Computed values

Formula, Symmetry, Case, Theory, Remark, Result, experiment
hcp Cu, P63/mmc, -, LDA, -, theoretical E_gap 0.0 eV, "Cu (phase not stated): band gap 0 eV (a metal, no gap)"
Li2GeSe3, Cc, -, PET-OMAD-S (machine-learned potential), -, θ_D from the mean sound velocity 189.5 K, -
PdTeSe, P3m1, 1/1 superlattice, rVV10, -, V/N 23 Å³ per atom, -
CrRu2ZnGa, P4/mmm, 1 + 1 superlattice, r²SCAN, -, V/N 13 Å³ per atom, -
GaAlTa2Nb2, P-3m1, 2/2 superlattice, vdW-DF-cx, doubtful: it includes the strain energy of another functional's geometry, formation energy from the elements -0.2 eV/atom, -
A-type gadolinium oxide, -, -, r2SCANh, -, magnetic moment 2.8 μB per atom, -
Mg2Ag2AsP, P4/nmm, 2 + 2 superlattice, GGA-PBEsol, -, Voigt–Reuss–Hill shear modulus 31.22 GPa; modulus of elasticity (Hill average) 83.08 GPa; elastic modulus C11 126.1 GPa; elastic modulus C12 43.64 GPa; elastic modulus C13 68.02 GPa; elastic modulus C33 129.6 GPa, -
MnIrPt2, P4/mmm, -, GGA-PBEsol, not the ground state, formation energy from the elements -0.2 eV/atom, -
Mn2AlIn, P4/mmm, -, rVV10, -, V/N 15 Å³ per atom, -
half-Heusler PdTmSb, -, -, r²SCAN, -, density of states within about 0.4 eV of the Fermi energy 1.668 states/eV per atom; spin polarization near E_F -84.12 %; largest local spin magnetic moment μ_spin 1.625 μB, -
gamma-titanium aluminide, P4/mmm, -, BEEF-vdW, -, bulk elastic modulus 115 GPa, "TiAl (γ, P4/mmm): bulk modulus 111 GPa"
Ni3Co3Ir2, Pmm2, 1/1 superlattice, r²SCAN, -, calculated density 12.97 g cm⁻³; average nearest-neighbor distance 2.520 angstrom; unit cell dimension a 2.578 angstrom; unit-cell edge length b 8.246 angstrom; c lattice constant 4.439 angstrom; average distance between Co and its 12 nearest neighbours 2.555 angstrom, -
ZnTi2O, Cmcm, -, GGA-PBEsol, -, formation energy from the elements -1.5 eV/atom, -
PbLiNaGeCl6, R3, -, GGA-PBEsol, -, formation energy from the elements -1.3 eV/atom, -
TiWMoCo, Imm2, -, GGA-PBEsol, -, density of states within about 0.4 eV of the Fermi energy 1.040 states/eV per atom; spin polarization near E_F 4.69 %; largest local spin magnetic moment μ_spin 0.870 μB, -
Ti6SnGeN2, C2/m, 2 + 2 superlattice, r²SCAN, -, V/N 14 Å³ per atom, -
In2BiYO6, P-6m2, 2/2 superlattice, LDA, -, CBM effective mass 0.45 m0, -
Sn2Mg2SbPAs2, P1, 1/1 superlattice, MS-B86bl, doubtful: it includes the strain energy of another functional's geometry, formation energy from the elements -0.3 eV/atom, -
W3V, Immm, -, r²SCAN, -, V/N 15 Å³ per atom, -
AlB2-type yttrium diboride, -, -, HSE12s, -, V/N 12 Å³ per atom, volume 11.98 Å³/atom (diffraction)
Au10CrTi, Pmmm, 1/1 superlattice, GGA-PBEsol, -, V/N 17 Å³ per atom, -
W2B, I4/mcm, -, HSE, -, V/N 12 Å³ per atom, volume 12.26 Å³/atom (diffraction)
Hg2Zn3MgS2Se4, Cm, -, PET-OMAD-S (machine-learned potential), -, V/N 24 Å³ per atom, -
delafossite copper aluminum oxide, R-3m, -, HSE, -, formation energy from the elements -2.2 eV/atom, -